## Zr4AuCu (I422, #97)
r2SCAN meta-GGA results
formation energy: -0.27 eV per atom

## Li2PbF6 (P-31m)
BLYP results
computed band gap: 2.13 eV

## Co2PtNi (Pmma), at 8 GPa
vdW-DF results
density of states within about 0.2 eV of the Fermi level: 1.061 states/eV per atom
spin polarisation near the Fermi level: -49.54 %
largest spin moment on one atom: 1.676 μB

## α-Mg2P2O7 (P21/c)
MACE-MPA-0 (machine-learned potential) results
volume: 11.2 Å³ per atom
lab value: volume = 10.84 Å³/atom (diffraction)